DFT results

formula; space group; system; functional; remark; result; experiment
Rb2PtTe2; Immm; (100) surface, 4.0 Å film; hybrid DFT (HSE06); -; calculated smallest valence-to-conduction band gap at the same k-point 0.767 eV; -
SSeZr; Pmn2₁; sheet, 3 layers; HSE06+D3; -; calculated smallest valence-to-conduction band gap at the same k-point 1.516 eV; -
ordered Sn₀.₂Ge₀.₈Se₀.₈Te₀.₂ (112̄0); R3m; 6.0 Å film; HISS; -; calculated smallest valence-to-conduction band gap at the same k-point 1.413 eV; -
ordered HfS₁.₅Se₀.₅; P3̄m1; sheet, 1 layer; HSEsol; -; calculated smallest valence-to-conduction band gap at the same k-point 1.587 eV; -
ordered BeSn₀.₅Si₀.₅P₂ (100); I4̄; 13.1 Å film; HISS; -; calculated smallest valence-to-conduction band gap at the same k-point 0.552 eV; -
Al₆As₅P (100); C2; 12.0 Å film; hybrid DFT (HSE06); -; calculated smallest valence-to-conduction band gap at the same k-point 1.729 eV; -
GeSi₂; I4₁/amd; -; hybrid DFT (HSE06); -; calculated smallest valence-to-conduction band gap at the same k-point 1.025 eV; -
Al₂MnV; F4̄3m; -; HISS; -; "calculated smallest valence-to-conduction band gap at the same k-point 0.606 eV; harmonic mean of the directional hole effective masses 0.447 mₑ"; -
S₂Ti; R3m; sheet, 5 layers; HSE06+D3(BJ); -; calculated smallest valence-to-conduction band gap at the same k-point 1.485 eV; -
ordered Mg₀.₄Cd₀.₆S₀.₄Se₀.₆; Cm; -; hybrid DFT (HSE06); -; calculated smallest valence-to-conduction band gap at the same k-point 2.152 eV; -
OPoTh; P4/nmm; sheet, 1 layer; DFT (LDA); -; calculated smallest valence-to-conduction band gap at the same k-point 0.646 eV; -
AsCsZn (010); C2/m; 6.3 Å film; HSE12s; -; calculated smallest valence-to-conduction band gap at the same k-point 1.271 eV; -
HfS₆Sn₂; C2/m; -; rev-vdW-DF2; -; calculated smallest valence-to-conduction band gap at the same k-point 0.820 eV; -
Be₂Se₃Zn; Cc; -; GW (G₀W₀@PBEsol); -; calculated smallest valence-to-conduction band gap at the same k-point 3.834 eV; -
AsBiNa₆ (112̄0); P6̄m2; 10.5 Å film; HISS; -; calculated smallest valence-to-conduction band gap at the same k-point 0.754 eV; -
OS₂Y₂; P2₁/c; -; hybrid DFT (HSE06); -; calculated smallest valence-to-conduction band gap at the same k-point 3.687 eV; -
ordered Cs₀.₅Li₀.₅I; P4/nmm; -; hybrid DFT (HSE06); -; calculated smallest valence-to-conduction band gap at the same k-point 4.869 eV; -
ordered Sr₀.₈Ca₀.₂O; I4/m; -; DFT (LDA); -; calculated smallest valence-to-conduction band gap at the same k-point 3.301 eV; -
ordered TaWS₃.₅Se₀.₅; Cm; sheet, 1 layer; rVV10; doubtful: the gap is so narrow that the bands may be crossed or inverted; calculated smallest valence-to-conduction band gap at the same k-point 0.212 eV; -
GeI₃In (110); Cmcm; 12.4 Å film; hybrid DFT (HSE06); doubtful: the cells may differ in a second way, such as a distortion that only some of them made, so their differences needn't come from the stated change; calculated smallest valence-to-conduction band gap at the same k-point 2.429 eV; -
Mg₂Pb₃S₃Se₂ (112̄0); R3̄m; 4.0 Å film; AM05; -; calculated smallest valence-to-conduction band gap at the same k-point 2.388 eV; -
AgZn2BO4; I-42m; (100) surface, 11.8 Å film; LAK; -; calculated smallest valence-to-conduction band gap at the same k-point 1.139 eV; -
Te (0001); P3₁21; 6.0 Å film; DFT (LDA); -; calculated smallest valence-to-conduction band gap at the same k-point 0.964 eV; bulk Te (P3121): band gap 0.33 eV
ordered Cd₀.₆Zn₀.₄Se₀.₂Te₀.₈; Imm2; -; DFT (PBEsol); -; calculated smallest valence-to-conduction band gap at the same k-point 0.646 eV; -
CuHfNS; R-3m; (11-20) surface, 3.6 Å film; HSE12; -; calculated smallest valence-to-conduction band gap at the same k-point 2.224 eV; -
RbHgF2Br; P21/m; -; DFT (PBEsol); -; calculated smallest valence-to-conduction band gap at the same k-point 2.541 eV; -
AsPRh (100); P2₁; 16.2 Å film; HSE12; doubtful; calculated smallest valence-to-conduction band gap at the same k-point 0.637 eV; -
GeLa₂S₅ (100); Pbam; 3.9 Å film; HSE12; -; calculated smallest valence-to-conduction band gap at the same k-point 1.968 eV; -
Mg₂Nb₂O₇ (010); C2/m; 8.7 Å film; hybrid DFT (HSE06); -; calculated smallest valence-to-conduction band gap at the same k-point 5.391 eV; -
BiClTe; P6₃mc; sheet, 1 layer; r2SCAN+D3(BJ); -; calculated smallest valence-to-conduction band gap at the same k-point 2.216 eV; BiClTe (P63mc): band gap 0.77 eV (an absorption edge that doping may raise slightly, at 5 K, by infrared transmission, on thin flakes)
AgC₂K (110); P4/mmm; 12.0 Å film; DFT (r2SCAN); -; calculated smallest valence-to-conduction band gap at the same k-point 2.700 eV; -
As₄BeSn₂Zn; I4̄2m; -; DFT (PBEsol); doubtful: the gap is so narrow that the bands may be crossed or inverted; calculated smallest valence-to-conduction band gap at the same k-point 0.211 eV; -